Computed values

Compound & Symmetry & System & Theory & Result & observed \\
\hline
BaAu2P4 & Fddd & +2% biaxial strain parallel to (010) & DFT-HSE06 & lattice constant a 6.530 Å; lattice constant b 8.888 Å; lattice constant c 22.93 Å; density 6.538 g/cm³; mean distance to the nearest neighbour 2.419 Å; shortest distance from Au to its first shell of neighbours 2.371 Å & BaAu2P4 (Fddd): a = 6.517, b = 8.867, c = 21.844 Å (293 K, diffraction, on the paper's own axes) \\
4H-tin(IV) sulfide & - & +1% biaxial strain parallel to (0001) & r²SCAN+D3(BJ) & lattice constant a 3.695 Å; lattice constant c 11.80 Å; density 4.353 g/cm³; mean distance to the nearest neighbour 2.579 Å; shortest distance from S to its first shell of neighbours 2.578 Å; longest distance from S to its first shell of neighbours 2.579 Å & unstrained SnS2 (4-layer polytype, P63mc): a = 3.647, c = 11.811 Å; unstrained SnS2 (hexagonal, P-3m1): density = 4.5 g/cm³ \\
TaSnSe2 & P-6m2 & -1.5% [1-100] uniaxial strain & DFT-r2SCAN & lattice constant a 3.403 Å; lattice constant c 9.254 Å; density 8.108 g/cm³; mean distance to the nearest neighbour 2.671 Å; shortest distance from Ta to its first shell of neighbours 2.575 Å; longest distance from Ta to its first shell of neighbours 2.588 Å & - \\
Ga4PAs2Sb & Amm2 & - & DFT-r2SCAN & lattice constant a 4.053 Å; lattice constant b 8.118 Å; lattice constant c 11.47 Å; density 5.116 g/cm³; mean distance to the nearest neighbour 2.434 Å & - \\
InGa2Te2Se & Cm & -3% biaxial strain parallel to (001) & r²SCAN+D3(BJ) & lattice constant a 16.93 Å; lattice constant b 3.948 Å; lattice constant c 11.64 Å; density 5.388 g/cm³; mean distance to the nearest neighbour 2.553 Å; shortest distance from Se to its first shell of neighbours 2.463 Å & - \\
TaW5Mo2 & I4/mmm & - & DFT-r2SCAN & lattice constant a 6.356 Å; lattice constant c 6.356 Å; density 16.71 g/cm³; mean distance to the nearest neighbour 2.752 Å & - \\
rhombohedral tungsten disulphide & - & +3.6% [11-20] uniaxial strain & rev-vdW-DF2 & lattice constant a 3.183 Å; lattice constant c 18.38 Å; density 7.499 g/cm³; mean distance to the nearest neighbour 2.407 Å; shortest distance from W to its first shell of neighbours 2.407 Å; longest distance from W to its first shell of neighbours 2.437 Å & unstrained WS2 (3R, R3m): density = 7.73 g/cm³; unstrained WS2 (rhombohedral, R3m): a = 3.162, c = 18.5 Å \\
LiO2Cl & Cmcm & external pressure of 2 GPa & HSE06+D3 & lattice constant a 5.126 Å; lattice constant b 6.746 Å; lattice constant c 5.925 Å; density 2.412 g/cm³; mean distance to the nearest neighbour 1.649 Å; shortest distance from O to its first shell of neighbours 1.541 Å & - \\
PbZn2CdSe2Te2 & Cm & - & DFT-PBEsol & lattice constant a 15.22 Å; lattice constant b 4.249 Å; lattice constant c 6.774 Å; density 6.620 g/cm³; mean distance to the nearest neighbour 2.569 Å; β of the conventional cell 98.42 ° & - \\
Nowotny–Juza LiCdAs & - & - & DFT-PBEsol & lattice constant a 6.240 Å; density 5.311 g/cm³; mean distance to the nearest neighbour 2.702 Å & - \\
Ga4AlP5 & Imm2 & - & DFT-r2SCAN & lattice constant a 3.860 Å; lattice constant b 19.30 Å; lattice constant c 5.456 Å; density 3.765 g/cm³; mean distance to the nearest neighbour 2.361 Å; mean distance from Ga to its 4 nearest neighbours 2.363 Å & - \\
B4NAs2Sb & I-42m & external pressure of 0.5 GPa & DFT-r2SCAN & lattice constant a 4.653 Å; lattice constant c 8.979 Å; density 5.618 g/cm³; mean distance to the nearest neighbour 1.820 Å; mean distance from the B site to its first shell of neighbours 1.622 Å & - \\
La3AlC & Pm-3m & - & DFT-r2SCAN & lattice constant a 5.220 Å; density 5.321 g/cm³; mean distance to the nearest neighbour 2.826 Å; mean distance from La to its 2 nearest neighbours 2.610 Å & - \\
strontium peroxide & Cmcm & - & DFT-PBEsol & lattice constant a 5.158 Å; lattice constant b 8.150 Å; lattice constant c 4.859 Å; density 3.889 g/cm³; mean distance to the nearest neighbour 1.817 Å & SrO2 (tetragonal, I4/mmm): density = 4.78 g/cm³ (298 K) \\
Ga3P2As & P3m1 & - & DFT-PBEsol & lattice constant a 3.896 Å; lattice constant c 9.544 Å; density 4.580 g/cm³; mean distance to the nearest neighbour 2.367 Å; shortest distance from As to its first shell of neighbours 2.411 Å; longest distance from As to its first shell of neighbours 2.445 Å & - \\
layered LiRhO2 & R-3m & - & DFT-PBEsol & lattice constant a 3.047 Å; lattice constant c 13.89 Å; density 6.326 g/cm³; mean distance to the nearest neighbour 2.079 Å & a = 3.02, c = 14.3 Å (CsCl2I type) \\
YInGe2O7 & C2 & -2% biaxial strain parallel to (001) & DFT-r2SCAN & lattice constant a 6.741 Å; lattice constant b 8.752 Å; lattice constant c 4.998 Å; density 5.283 g/cm³; mean distance to the nearest neighbour 1.821 Å; shortest distance from O to its first shell of neighbours 1.739 Å & - \\
Cu2HgGeS2Te2 & Fmm2 & - & DFT-r2SCAN & lattice constant a 8.285 Å; lattice constant b 8.332 Å; lattice constant c 11.20 Å; density 6.180 g/cm³; mean distance to the nearest neighbour 2.423 Å & - \\
CaTlSCl & R3m & - & r²SCAN+rVV10 & lattice constant a 4.041 Å; lattice constant c 23.31 Å; density 4.716 g/cm³; mean distance to the nearest neighbour 2.835 Å & - \\
MgPd4Zn2Ga & P4/mmm & - & DFT-r2SCAN & lattice constant a 4.094 Å; lattice constant c 6.894 Å; density 9.346 g/cm³; mean distance to the nearest neighbour 2.653 Å & - \\
LaCu2Ga3 & P6/mmm & - & DFT-r2SCAN & lattice constant a 5.401 Å; lattice constant c 4.103 Å; density 7.614 g/cm³; mean distance to the nearest neighbour 2.667 Å; shortest distance from Cu to its first shell of neighbours 2.577 Å; longest distance from Cu to its first shell of neighbours 2.577 Å & - \\
MgZnPb2Br8 & C2/m & -3% uniaxial strain along [010] & r²SCAN+D3(BJ) & lattice constant a 12.63 Å; lattice constant b 7.745 Å; lattice constant c 9.440 Å; density 5.262 g/cm³; mean distance to the nearest neighbour 2.720 Å; shortest distance from Mg to its first shell of neighbours 2.689 Å & - \\
InGaS3 & Cmc2_1 & +1.5% biaxial strain parallel to (010) & r²SCAN+D3(BJ) & lattice constant a 3.819 Å; lattice constant b 19.00 Å; lattice constant c 6.247 Å; density 4.113 g/cm³; mean distance to the nearest neighbour 2.340 Å; shortest distance from Ga to its first shell of neighbours 2.244 Å & InGaS3 (Cmc21): a = 3.811, b = 19.06, c = 6.194 Å (on the paper's own axes) \\
Sn3GeC2 & I-4m2 & - & DFT-r2SCAN & lattice constant a 3.817 Å; lattice constant c 16.26 Å; density 6.347 g/cm³; mean distance to the nearest neighbour 2.298 Å; mean distance from Ge to its 2 nearest neighbours 2.540 Å; mean distance from Sn to its 2 nearest neighbours 2.255 Å & - \\